DFT results

Compound	Space group	Case	Functional	Volume per atom [Å³/atom]	experiment
LiMgMnIn12Ga2As16	Fmm2	-	r2SCAN+rVV10	26.3	-
Bi2Ge3O9	P6_3/m	-	DFT-r2SCAN	15.0	volume = 14.86 Å³/atom (diffraction)
stannite Cu2HgGeTe4	I-42m	-	DFT-r2SCAN	28.7	-
TlSmS2	R-3m	-	r2SCAN+rVV10	26.8	-
CdSnP2	R3m	-	r2SCAN+rVV10	25.5	-
AlZrF7	Cmme	-	DFT-r2SCAN	11.4	-
Cs2Ge4O9	P63/m	-	DFT-r2SCAN	15.1	-
GeTa4Te4	Ibam	-	r2SCAN+rVV10	26.8	-
Y4C5	Pbam	-	DFT-r2SCAN	16.1	-
Ni3Ge2	P-6m2	-	DFT-r2SCAN	12.8	-
Cd3O2S	Cc	treated as non-magnetic	DFT-r2SCAN	18.8	-
Mg5InSb4	P-3m1	-	MS2	26.8	-
Ni6RuPt5	P4/mmm	-	DFT-r2SCAN	12.9	-
KLiSn2	I41/acd	-	r2SCAN+rVV10	35.5	-
Ti2BiO	Cmmm	-	DFT-r2SCAN	20.1	-
ordered Sr2Ag3Mg0.5Hg0.5As3O12	P-1	-	r2SCANh	14.2	-
Cu6HfWTe4Se4	F-43m	-	DFT-r2SCAN	24.6	-
ZrBiPo2	I4/mcm	treated as non-magnetic	r2SCAN+D4	30.6	-
LiMg2AlTeSe3	P-3m1	-	r2SCAN+rVV10	22.9	-
AuCd16Ge8Si8P31	P1	-	r2SCANh	21.9	-
LiMg14Ni4TcO20	P-1	-	r2SCAN+U	9.2	-
AgPo	P6_3/mmc	-	DFT-r2SCAN	27.0	-
Cs2RuIr3SiAs3	P1	-	DFT-r2SCAN	24.3	-
Ba5In4Se3	I4/mmm	-	DFT-r2SCAN	35.8	-
AuAs2	Pbcn	-	DFT-r2SCAN	22.7	-
Fe2Zn	C2/m	-	DFT-r2SCAN	12.4	-
Sn3GeS8	R-3m	-	r2SCAN+rVV10	22.5	-
Ca3La2Co6	R-3m	-	r2SCAN+rVV10	23.7	-
marcasite-type CoN2	-	-	DFT-r2SCAN	7.6	-
Sc3AsSe3	I4132	-	r2SCAN+rVV10	22.9	-
ZrSnTe	P4/nmm	-	r2SCAN+rVV10	24.2	-
La6Rh5	P-31m	-	DFT (LDA)	25.1	-